Computed values

Task: estimate the r2SCAN result for neutral bismuth on the titanium site (6-fold site) in NaBiTi₂O₆ (R3) (40 atoms/cell).
Answer: average outward movement of the atoms coordinating the defect site 0.186 Å and maximum atomic displacement in the host lattice 0.363 Å

Task: estimate the GFN1-xTB (tight binding) result for NbW₂ReS₈ (Pmm2) (remark: doubtful: it relaxed to a cell whose proportions differ from the given one's by over 8%).
Answer: calculated band gap 0.00 eV

Task: estimate the rev-vdW-DF2 result for neutral arsenic on the gallium site (site 2 of 2) in ordered Ga₀.₅Al₀.₅As (R3m) (32-atom cell, chemical potentials of the pure elements) (remark: doubtful: it includes the strain energy of another functional's geometry).
Answer: E_f 2.08 eV

Q: What does PBEsol give for antimony substituting for germanium (next to 1 Ge and 3 Si) in ordered Sn₀.₁₂₅Ge₀.₂₅Si₀.₆₂₅ (P3m1) (on 1 of 8 sublattice sites)?
A: The density of electronic states g(E) within roughly 0.4 eV on either side of the Fermi level is 0.177 states/eV per atom.

Task: estimate the rSCAN result for the ordered In₀.₄Ga₀.₆P (112̄0) surface (R3m) (slab thickness = 4.0 Å).
Answer: electron affinity χ 3.74 eV

Q: What does r2SCAN give for the RuCoPtNi (110) surface (P4mm) (slab thickness = 7.4 Å)?
A: The density of electronic states g(E) within roughly 0.2 eV on either side of the Fermi level is 1.137 states/eV per atom, the spin polarisation near the Fermi level is -4.73 % and the maximum site-projected spin moment is 2.071 Bohr magnetons.

Task: estimate the PBEsol result for corundum-type In₂O₃ (R3̄c) (remark: doubtful: it includes the strain energy of another functional's geometry).
Answer: ΔHf -1.62 eV atom⁻¹
In the lab, it shows a formation enthalpy of -925.92 kJ/mol (α, 298 K).

Q: What does PBEsol give for the ordered Si₀.₅Ge₀.₅ (100) surface (I4̄m2) (5.9 Å thick hydrogen-passivated film)?
A: The ionization potential is 4.66 eV.

Q: What does MACE-MPA-0 (machine-learned potential) give for a neutral palladium vacancy in RhPd₂ (P3̄m1) (27-atom cell, Pd-rich growth conditions)?
A: The E_f is 1.24 eV.

Q: What does PBE+D3(BJ) give for a nanosheet of SnSTe (P3m1) (1-layer slab)?
A: The nearest-neighbor distance averaged over all atoms is 2.729 Å, the thickness between the outermost atoms is 3.334 Å and the length of lattice vector a is 3.833 Å.

Q: What does LDA give for As substituting for Te (site 2 of 2) in Mo2SSe2Te (P3m1) (1 in 6)?
A: The calculated HOMO-LUMO energy gap ΔEHL is 0.000 eV.

Q: What does HSE06 give for cadmium substituting for gallium (next to 1 Ga and 3 S) in ordered GaSe₀.₅S₀.₅ (P6̄m2) (on 1 of 16 sublattice sites)?
A: The calculated max. energy gap near EF is 1.488 eV and the calculated HOMO-LUMO energy gap ΔEHL is 0.000 eV.

Task: estimate the LDA result for ordered Al₀.₅In₀.₅GaS₃ (R3).
Answer: ΔHf -0.81 eV atom⁻¹

Task: estimate the PBEsol result for L12 PtNi3 (Pm-3m).
Answer: net magnetic moment μ 0.60 Bohr magnetons per atom
In the lab, PtNi3 (Pm-3m) shows a saturation moment per atom of 0.38 μB (Cu3Au type (L1_2), ordered, annealed, ordered; extrapolated to 0 K).

Task: estimate the PBE+D3(BJ) result for a nanosheet of ZrSnS₄ (P2/m) (1-layer slab).
Answer: ΔHf -0.96 eV atom⁻¹

Q: What does LDA give for a nanosheet of GeBi₂Te₄ (R3m) (1-layer slab) (remark: doubtful)?
A: The ionization potential is 5.41 eV.

Task: estimate the PET-OMat-S+D3(BJ) (machine-learned potential) result for a neutral aluminum vacancy (site 1 of 3) in ordered In₀.₂₅Al₀.₇₅N (Cm) (32-atom cell, chemical potentials of the pure elements).
Answer: E_f 8.86 eV

Q: What does PBE+D3(BJ) give for a nanosheet of SnMoS₄ (Cm) (1-layer slab)?
A: The density of electronic states g(E) within roughly 0.2 eV on either side of the Fermi level is 0.354 states/eV per atom.

Task: estimate the LDA result for arsenic substituting for tin in Au₂AgSn (P6̄m2) (on 1 of 8 sublattice sites).
Answer: ΔE_sub 0.62 eV

Task: estimate the PET-OMat-S (machine-learned potential) result for a nanosheet of Pt₃Te₂SSe₃ (remark: doubtful: the cell and its end members may not have kept one structure).
Answer: ΔE_mix vs. isostructural 2D PtSSe and 2D PtTeSe -2.878 meV/atom

Q: What does LDA give for a nanosheet of B₂CS (remark: doubtful)?
A: The ionization potential is 5.14 eV.

Q: What does PBE give for Ba₄S₃O (Pm3̄m) (remark: doubtful: it includes the strain energy of another functional's geometry)?
A: The mixing enthalpy with respect to Fm3̄m BaO and Fm3̄m BaS is 128.4 meV/atom.

Q: What does r2SCAN give for α′-Ag3In (Pm-3m)?
A: The V/N is 18.4 Å3/atom.
In the lab, it shows a volume of 17.79 Å³/atom (diffraction).

Task: estimate the PBE result for the (10-10) surface of HgTe (P3221) (5.5 Å film).
Answer: electron affinity χ 4.12 eV
In experiments on HgTe (F-43m), the electron affinity is 5.5 eV.

Task: estimate the PBE result for the fcc Ni (001) surface (slab thickness = 5.2 Å).
Answer: net magnetic moment μ 0.70 Bohr magnetons per atom

Q: What does WC give for C substituting for N in Sr2NCl (R-3m) (under +1% of biaxial strain in the (0001) plane, 1 in 7)?
A: The net spin magnetisation per cell is 1 Bohr magnetons and the maximum site-projected spin moment is 0.585 Bohr magnetons.

Task: estimate the PBE result for the WTiN₂ (101̄0) surface (P3̄m1) (slab thickness = 7.3 Å).
Answer: density of electronic states g(E) within roughly 0.2 eV on either side of the Fermi level 0.523 states/eV per atom

Q: What does PBEsol give for the ordered In₀.₈Al₀.₂P (112̄0) surface (R3m) (slab thickness = 6.2 Å)?
A: The electron affinity χ is 4.67 eV.

Q: What does EAM (force field) give for CoAu₃ (Pm3̄m) (remark: not the ground state)?
A: The V/N is 15.5 Å3/atom.

Q: What does PBE give for the (10-10) surface of hcp Co (P63/mmc) (10.8 Å film)?
A: The nearest-neighbor distance averaged over all atoms is 2.445 Å, the vertical distance between the film's topmost and bottommost nuclei is 9.178 Å and the shortest interatomic distance d_min is 2.421 Å.

Task: estimate the PBE result for the (110) surface of zinc-blende AlAs (F-43m) (22.3 Å film).
Answer: ionization potential 5.30 eV
As measured, AlAs (F-43m) has an ionisation energy of 6 eV.

Task: estimate the r²SCAN+rVV10 result for NbSb₂O₃ (P4/mmm) (remark: doubtful: the cell and its end members may not have kept one structure).
Answer: mixing enthalpy with respect to Pm3̄m NbO and Pm3̄m SbO 191.6 meV/atom